Calculated properties

Compound  Space group  Theory  Result  measured
BHfOs  P6̄2m  DFT (r2SCAN)  enthalpy of formation -0.77 eV/atom  -
Al₂CoCu₂  I4/mmm  DFT (r2SCAN)  crystal density 6.67 g/cm3; cohesive energy of the solid 4.29 eV/atom; N(EF) 0.229 per eV per atom  -
Ni3S2  Ia-3d  DFT (r2SCAN)  cell volume per atom 13.3 Å³ per atom  Ni3S2 (R32): volume = 13.60 Å³/atom (diffraction)
Ag₃Cr₂F₁₂  C2/m  r2SCAN+U  enthalpy of formation -2.10 eV/atom  -